Simulation summary

1. β-gallium oxide (C2/m): r2SCAN meta-GGA (remark: of the electrons alone, at long wavelengths) n 1.94, birefringence Δn 0.0324; vs measured: refractive index 1.95 (β, at 589 nm)
2. triclinic LiAl(PO4)(OH) (P-1): B3LYP (remark: of the electrons alone, at long wavelengths) n 1.60, birefringence Δn 0.0288; vs measured: refractive index 1.648 (at 589 nm, greatest principal value)
3. orthorhombic BaFeF4 (Cmc21): DFT (PBE) (remark: of the electrons alone, at long wavelengths) n 1.66, birefringence Δn 0.0861
4. 1:2 ordered perovskite barium magnesium niobate, on the r2SCAN+D4 structure: r2SCAN meta-GGA (remark: of the electrons alone, at long wavelengths) n 2.12, birefringence Δn 0.0326
5. wulfenite (PbMoO4) (I41/a): DFT (PBEsol) (remark: of the electrons alone, at long wavelengths) n 2.34, birefringence Δn 0.105; vs measured: refractive index 2.402 (wulfenite, tetragonal, at 671 nm), size of the birefringence 0.122 (wulfenite, at 589 nm)
6. monoclinic Ca4GdO(BO3)3 (GdCOB) (Cm): PBE+D3 (remark: of the electrons alone, at long wavelengths) n 1.80, birefringence Δn 0.0359; vs measured: size of the birefringence 0.035 (single crystal, at 532 nm)
7. fluorite cadmium fluoride (Fm-3m): DFT (PBEsol) (remark: of the electrons alone, at long wavelengths) n 1.71, birefringence Δn 0.000; vs measured: refractive index 1.53 (at 5500 nm)
8. orthorhombic BaEr2CuO5 (Er211) (Pnma): DFT (PBE) (remark: of the electrons alone, at long wavelengths) n 2.53, birefringence Δn 0.534
9. orthorhombic LiMgVO4 (Cmcm): DFT (PBEsol) (remark: of the electrons alone, at long wavelengths) n 1.91, birefringence Δn 0.0240
10. rock-salt lithium fluoride: r2SCAN0 (remark: of the electrons alone, at long wavelengths) n 1.39, birefringence Δn 0.000; vs measured: refractive index 1.39 (at 580 nm)
11. NaCl-type strontium oxide, on the r2SCAN structure: r2SCAN with independent particles and HSE06's gap, at 589 nm n 1.86, birefringence Δn 0.000; vs measured: refractive index 1.802 (long-wavelength limit, n infinity)
12. Ba3ZnSb2O9 (P63/mmc): r2SCANh (remark: of the electrons alone, at long wavelengths) n 1.94, birefringence Δn 0.0297
13. NaV2O5 (Pmmn), on the r2SCAN+D3 structure: PBEsol+U (remark: on the structure from r²SCAN+D3, of the electrons alone, at long wavelengths) n 2.92, birefringence Δn 2.15
14. orthorhombic germanium monosulfide, on the r2SCAN+rVV10 structure: DFT (PBEsol) (remark: on the structure from r²SCAN+rVV10, of the electrons alone, at long wavelengths) n 3.52, birefringence Δn 0.102; vs measured: refractive index 3.267 (at 589 nm)
15. PrAlO3 (R-3c): revPBE (remark: of the electrons alone, at long wavelengths) n 2.15, birefringence Δn 0.0279
16. hexagonal cadmium selenide: HSE06 hybrid DFT (remark: of the electrons alone, at long wavelengths) n 2.45, birefringence Δn 0.0174; vs measured: refractive index 2.542 (at 1014 nm), size of the birefringence 0.0195 (single crystal, at 2600 nm)
17. β-cadmium diphosphide (P43212): r2SCAN meta-GGA (remark: of the electrons alone, at long wavelengths) n 2.97, birefringence Δn 0.0858; vs measured: refractive index 3.281 (single crystal, at 632.8 nm, along c, 293 K)
18. KDP-type ammonium dihydrogen arsenate: revPBE (remark: of the electrons alone, at long wavelengths) n 1.56, birefringence Δn 0.0833; vs measured: refractive index 1.5232 (at 589 nm, along c)
19. stibnite Sb2S3 (Pnma): RPBE (remark: it relaxed far from the starting structure; of the electrons alone, at long wavelengths) n 2.65, birefringence Δn 1.28; vs measured: refractive index 4.49 (stibnite, at 589.3 nm, lower of two directional values), size of the birefringence 0.75 (stibnite, single crystal, at 589 nm, difference of two measured principal indices)
20. CsCl-type thallium bromide (Pm-3m): revPBE (remark: of the electrons alone, at long wavelengths) n 2.26, birefringence Δn 0.000; vs measured: refractive index 2.338 (infrared)
21. orthorhombic BaSi2O5 (barium disilicate) (Pnma): HSE06 hybrid DFT (remark: of the electrons alone, at long wavelengths) n 1.59, birefringence Δn 0.0254; vs measured: refractive index 1.617 (sanbornite (β, orthorhombic), at 589 nm, single value for biaxial crystal)
22. kotoite-type nickel orthoborate, on the r2SCAN+U structure: r2SCAN+U with independent particles and r2SCAN+U's gap, at 589 nm n 1.98, birefringence Δn 0.0460
23. beta-GaS (P63/mmc): r2SCAN0 (remark: of the electrons alone, at long wavelengths) n 2.27, birefringence Δn 0.384; vs measured: refractive index 2.715 (at 633 nm)
24. NdScO3 (Pnma): DFT (PBE) (remark: of the electrons alone, at long wavelengths) n 2.21, birefringence Δn 0.0614; vs measured: NdScO3 (Pnma): refractive index 2.15 (film, ellipsometry at 400 nm)
25. Y-211 (Y211): HSEsol (remark: of the electrons alone, at long wavelengths) n 2.06, birefringence Δn 0.0569
26. Nd2Ti2O7 (P21): PBE0 (remark: of the electrons alone, at long wavelengths) n 2.15, birefringence Δn 0.0862
27. beryllonite (NaBePO4) (P21/c): r2SCAN meta-GGA (remark: of the electrons alone, at long wavelengths) n 1.56, birefringence Δn 0.0100; vs measured: refractive index 1.558 (beryllonite, at 589 nm, monoclinic mineral), size of the birefringence 0.009 (beryllonite, single crystal, at 589 nm)
28. CsCl-type cesium iodide: r2SCAN+D3 (remark: of the electrons alone, at long wavelengths) n 1.78, birefringence Δn 0.000; vs measured: refractive index 1.74 (mid-IR optics)
29. orthorhombic BaZnF4 (barium zinc fluoride) (Cmc21): DFT (PBE) (remark: of the electrons alone, at long wavelengths) n 1.58, birefringence Δn 0.0396; vs measured: refractive index 1.499 (at 1060 nm, least principal value)
30. cadmium tin phosphide chalcopyrite: DFT-LDA (remark: of the electrons alone, at long wavelengths) n 3.67, birefringence Δn 0.0811; vs measured: refractive index 3.1 (chalcopyrite, at 1600 nm)
31. rock-salt barium oxide (Fm-3m): r2SCAN meta-GGA (remark: of the electrons alone, at long wavelengths) n 1.97, birefringence Δn 0.000; vs measured: refractive index 1.98 (rock-salt, at 589 nm)
32. trigonal selenium: r2SCAN0 (remark: of the electrons alone, at long wavelengths) n 2.37, birefringence Δn 0.716; vs measured: refractive index 3 (trigonal, single crystal, at 589 nm, in the basal plane), size of the birefringence 1.04 (trigonal)